1. Ba2IrNiO6 (Fm-3m): r²SCAN+rVV10 maximum local spin moment 1.766 Bohr magnetons
2. monoclinic nickel tungstate: r²SCAN+rVV10 (remark: not the ground state) maximum local spin moment 1.692 Bohr magnetons [expt.: ordered moment 2.25 μB (single crystal, for Ni, single-crystal neutron diffraction)]
3. CoAgInSe3 (Cm): HSE06 (remark: not the ground state) maximum local spin moment 2.613 Bohr magnetons
4. Cu2MnSiSe4 (I-42m), biaxial ε_∥ = -0.8%, (001) plane: M06-SX maximum local spin moment 4.543 Bohr magnetons
5. corundum-type vanadium sesquioxide: PBEsol+U maximum local spin moment 1.936 Bohr magnetons [expt.: ordered moment 1.2 μB (for V)]
6. CrGaNb2O8 (C2/m): PBEsol+U maximum local spin moment 2.977 Bohr magnetons
7. iron tetrafluoride (FeF4) (Cmmm), uniaxially strained by +1.5% along [100]: r²SCAN (remark: not the ground state) maximum local spin moment 3.191 Bohr magnetons
8. Rb2NaCe3S6 (C2/m): r²SCAN maximum local spin moment 0.996 Bohr magnetons, enthalpy of mixing ΔH_mix from the R-3m end members RbCeS2 and NaCeS2 27.17 meV atom⁻¹